zinc-blende BeSe (F-43m), (110) surface by r²SCAN → VBM depth below vacuum 6.22 eV
La2BaO4(211) surface (Fd-3m, no. 227) by r²SCAN (remark: may be polar) → γ_surf 0.92 J/m2
Ba3WN4 (Pbca) by HSE06, with r2SCAN's spin-orbit correction → calculated bandgap of the PV cell absorber 2.92 eV
RbInTe (Pnma), (001) surface by r²SCAN → γ_surf 0.17 J/m2
Nb3AlC (Cmcm) by r²SCAN → calculated band gap 0.00 eV
ZnIn2SnP4 (I-4) by r2SCAN+rVV10 → magnetic moment 0.00 μB per atom
Ti3PbC (Cmcm) by r²SCAN → D_calc 7.55 g/cm3, formation energy ΔEcp relative to the most competing phases -25 meV/atom, E_coh 5.48 eV/atom, D(EF) 0.57 per eV per atom
BaSiTeO6 (P312, no. 149) by the RPA on formation and cohesion (on r2SCAN's orbitals) → E_coh (RPA) 4.92 eV/atom, ΔEf^RPA -2.34 eV/atom
VCdO3 (Pnma, no. 62) by r²SCAN (remark: the magnetic order is undecided) → magnetic moment 0.20 μB per atom [experiment: net moment 0.2 μB/atom (roughly, at 2 K, by SQUID magnetometry, on a polycrystal)]
Zn2AsI (I-42d) by r²SCAN → E_form -0.41 eV/atom
VPtO4 (Cmmm, no. 65) by r2SCAN+U+rVV10 → calculated direct gap Eg^dir 0.12 eV
tricalcium arsenate (R-3m, no. 166) by r2SCAN+rVV10 → V/N 12.4 A^3/atom